Compound, Space group, System, measured, Method, Remark, Atomic volume [Å³ per atom]
hexagonal LiO, P63/mmc, under 6 GPa, LiO (P63/mmc) at ambient pressure: volume 8.47 Å³/atom (diffraction), PBE, -, 7.7
zinc-blende CdTe, F-43m, -, volume 34.01 Å³/atom (diffraction), SevenNet-0 (machine-learned potential), -, 36.4
beta1-Cu3Al, -, under 15 GPa, -, PET-MAD-S 1.6 (machine-learned potential), -, 11.0
hcp Mg, P63/mmc, -3% biaxial strain in the (0001) plane, unstrained Mg (P63/mmc): volume 23.79 Å³/atom (diffraction), MEAM (force field), -, 22.2
calcite CaCO3, -, under 20 GPa, "CaCO3 (R-3c) at ambient pressure: volume 12.25 Å³/atom (297 K, diffraction)", PBEsol, -, 10.1
tetragonal W3Ta, P42/mmc, -, -, r2SCAN, -, 16.6
Al2InN3, P-3m1, -, -, PBEsol, -, 9.7
tetragonal RuCuAl2, P4/mmm, -, -, PBEsol, -, 13.0
alpha-GeTe, R3m, +2% biaxial strain in the (11-20) plane, unstrained GeTe (Fm-3m): volume 27.16 Å³/atom (diffraction), CHGNet 0.3.0 (machine-learned potential), doubtful, 27.4
cubic Laves phase CaPd2, -, -, -, PET-OMat-S (machine-learned potential), -, 19.3
hexagonal YSeH, P-6m2, uniaxial strain ∥ [11-20]: +0.8%, -, PBEsol, -, 16.1
wurtzite BP, P63mc, under 2 GPa, BP (F-43m) at ambient pressure: volume 11.68 Å³/atom (diffraction), PBEsol, -, 11.4
zinc-blende AlAs, F-43m, under 4 GPa, AlAs (F-43m) at ambient pressure: volume 22.67 Å³/atom (diffraction), r2SCAN, -, 21.8
hexagonal NbCu, P63/mmc, -, -, PW91, -, 16.6
zinc-blende Si0.5Ge0.5, F-43m, under 0.5 GPa, -, PBEsol, -, 21.3
trigonal Sc2InN3, P-3m1, -, -, LDA, -, 11.4
tetragonal RuCuTi2, P4/mmm, -, -, PET-OMAD-S (machine-learned potential), -, 14.1
tetragonal CaPd2Ge2, I4/mmm, -, -, MACE-MPA-0 (machine-learned potential), -, 19.2
niccolite (NiAs), -, -, volume 14.07 Å³/atom (diffraction), PBE, -, 14.5
trigonal ordered In0.5Ga0.5N, P3m1, "(0001) biaxial strain, ε = +1.2%", -, GFN1-xTB (tight binding), -, 15.2
gahnite (ZnAl2O4), -, under 3 GPa, ZnAl2O4 (Fd-3m) at ambient pressure: volume 9.44 Å³/atom (diffraction), PET-OMat-S (machine-learned potential), -, 9.6
delafossite AgInO2, R-3m, "(0001) biaxial strain, ε = +0.5%", unstrained AgInO2 (R-3m): volume 14.63 Å³/atom (diffraction), PET-MAD-S 1.6+D3(BJ) (machine-learned potential), -, 14.7
tetragonal TiAlN2, P4/nmm, -, -, MACE-MPA-0 (machine-learned potential), -, 9.1
breithauptite (NiSb), P63/mmc, -, volume 17.28 Å³/atom (diffraction), vdW-DF2, -, 20.2